An Al_Ge center (next to 1 Ge, 4 Si, 1 V and 4 W) in VW2Ge3Si3 (space group I4mm) (1 in every 12 substituted) was studied in DFT-r2SCAN, where its density of electronic states g(E) within roughly 0.4 eV on either side of the Fermi level equals 0.281 states/eV per atom.
Zr substituting for Hf (site 1 of 2) in Hf2TiN3 (space group P21/m) (12.5% Zr) was studied in rMS-RPBEl, where its density of electronic states g(E) within roughly 0.4 eV on either side of the Fermi level equals 0.355 states/eV per atom.
When CrN (Fm-3m) is measured, the ordered moment is 2.4 μB (for Cr, in the orthorhombic phase below the Néel point, by neutron diffraction). rock-salt CrN (space group Fm-3m) was studied in DFT-r2SCAN (remark: not the ground state), where its density of electronic states g(E) within roughly 0.4 eV on either side of the Fermi level equals 0.477 states/eV per atom, its degree of spin polarisation around EF equals 83.94 % and its maximum local spin moment equals 2.631 μB.
Hf substituting for Sc in ScTi3 (space group P63/mmc) (1 in 6) was studied in WC, where its density of electronic states g(E) within roughly 0.4 eV on either side of the Fermi level equals 1.259 states/eV per atom.
Mn substituting for Ti in TiFe4Au (space group F-43m) (1 in 4) was studied in WC (remark: doubtful), where its density of electronic states g(E) within roughly 0.4 eV on either side of the Fermi level equals 1.038 states/eV per atom, its degree of spin polarisation around EF equals -26.27 %, its total spin magnetic moment of the cell equals 34.7 μB and its maximum local spin moment equals 3.471 μB.
A Ta_Ca center in Ca6YSe8 (space group I4/mmm) (1 in every 12 substituted) was studied in DFT-HSE06, where its density of electronic states g(E) within roughly 0.4 eV on either side of the Fermi level equals 0.203 states/eV per atom.
Within rMS-RPBEl, a neutral Va_As center (site 3 of 4) in As8Te3 (space group C2/m) (33-atom simulation cell) is found to have a density of electronic states g(E) within roughly 0.4 eV on either side of the Fermi level of 0.326 states/eV per atom.
Within BEEF-vdW, a Li_Ni center in MoNiAl10 (space group R-3) (1 in every 4 substituted) is found to have a density of electronic states g(E) within roughly 0.4 eV on either side of the Fermi level of 0.478 states/eV per atom.